First-principles data

With PBE+D3(BJ), we obtain for TiMoN2F4 (space group Amm2) a computed smallest direct gap of 1.727 eV. Calculations on Bi3As5 (space group No. 160) (at 1 GPa) with rev-vdW-DF2 (remark: doubtful) yield a density of states within about 0.2 eV of the Fermi level of 0.076 states/eV per atom. With PBEsol, we obtain for NbAs (space group No. 109) (on the lattice of NbP) (remark: without LO-TO splitting) a top optical phonon of 315 cm-1. As measured, unstrained NbAs (non-centrosymmetric body-centred tetragonal (NbAs type), I41md) has a highest zone-centre phonon of 268.2 cm⁻¹ (single crystal, 300 K, polarized micro-Raman). With PBE, we obtain for MnFeGe4 (space group No. 97) (+1% biaxial strain in the (100) plane) a net moment of 0.47 μB/atom. Calculations on zincblende Si0.5Ge0.5 (space group No. 216) with GFN1-xTB (tight binding) yield a longitudinal speed of sound in a polycrystal of 5.967 km/s, a transverse speed of sound in a polycrystal of 3.295 km/s and an elastic Debye temperature of 383.6 K. With r²SCAN, we obtain for Cu3PS4 (space group No. 6) a density of states within about 0.4 eV of the Fermi level of 0.420 states/eV per atom and an energy relative to the Pmn21 order of 129.0 meV/atom. Calculations on CuPt-ordered In0.5Ga0.5Sb (+2% uniaxial strain along [0001]) with PET-OMAD-S (machine-learned potential) yield an energy relative to the unstrained cell of 3.011 meV/atom and a uniaxial stress, positive in tension of 1.504 GPa. Calculations on MoVS4 (space group No. 187) with LDA yield a net moment of 0.08 μB/atom. With LDA, we obtain for Ti4AlSi3 (space group No. 6) (-1.6% biaxial strain in the (010) plane) a density of states within about 0.2 eV of the Fermi level of 0.526 states/eV per atom. Calculations on YAlO3 (space group No. 160) (on the lattice of ScAlO3) with PBEsol yield a mean electron mass of 0.91 m_e. With HSE06@PBE, we obtain for MgZnO2 (space group R-3m) (-1% biaxial strain in the (0001) plane) a computed band gap of 4.83 eV. Experiment gives MgZnO2 (alloy, P63mc) a band gap of 4.5 eV (film). With PBEsol, we obtain for Rb2Mg5Sn3 (space group No. 139) an energy of formation of -0.24 eV/atom. Calculations on BaAlGeH (space group P3m1) with PBEsol (remark: without LO-TO splitting) yield a top optical phonon of 1244 cm-1. In the lab, it shows a highest zone-centre phonon of 1250 cm⁻¹ (powder, infrared and inelastic neutron scattering). Calculations on K2Sr3La2O7 (space group No. 71) (+2.4% uniaxial strain along [100]) with PBEsol yield a lattice constant a of 3.849 Å, a lattice constant b of 4.936 Å, a lattice constant c of 26.98 Å, a density of 4.736 g/cm³, a mean distance to the nearest neighbour of 2.408 Å and a shortest distance from O to its first shell of neighbours of 2.305 Å. Calculations on TiSi (space group No. 65) with PBEsol yield an energy of formation of -0.62 eV/atom. As measured, TiSi (orthorhombic, Pnma) has a formation enthalpy of -39.2 kcal/mol, or -0.85 eV/atom. Calculations on Pt4AgAuIn2 (space group No. 123) with PBE yield an energy of formation of -0.28 eV/atom. With PBEsol, we obtain for Ta2W2MoN5 (space group No. 5) (at 2 GPa) a lattice constant a of 6.393 Å, a lattice constant b of 4.980 Å, a lattice constant c of 6.423 Å, a density of 14.54 g/cm³, a mean distance to the nearest neighbour of 2.173 Å and a shortest distance from N to its first shell of neighbours of 2.168 Å. With PBE+D3, we obtain for w-InN (+3% biaxial strain in the (0001) plane) a lowest optical phonon at the zone centre (negative if imaginary) of 81.44 cm⁻¹. Calculations on PbSnAs2 (space group No. 160) with PBEsol+D3 (remark: doubtful: it includes the strain energy of another functional's geometry) yield an energy of formation of 0.11 eV/atom. Calculations on TiSSe (space group No. 164) (on the lattice of MoSSe) with PBE yield a density of states at the Fermi level of 0.399 states/eV per atom. With PBE+D3(BJ), we obtain for Se (space group No. 152) (+1% biaxial strain in the (0001) plane) an energy relative to the unstrained cell of 0.351 meV/atom and a mean in-plane stress, positive in tension of 0.288 GPa. With HSE06@PBE, we obtain for InGa5N6 (space group No. 8) (+3% uniaxial strain along [001], other dimensions held) a computed smallest direct gap of 2.084 eV. With PET-OMat-S (machine-learned potential), we obtain for ordered Cu2Sn0.5Si0.5O4 (space group No. 10) (-1.5% biaxial strain in the (001) plane) an energy relative to the unstrained cell of 3.841 meV/atom and a mean in-plane stress, positive in tension of -3.961 GPa. With SevenNet-l3i5+D3(BJ) (machine-learned potential), we obtain for Au2CdGeSe4 (space group No. 121) (remark: without LO-TO splitting) a top optical phonon of 216 cm-1.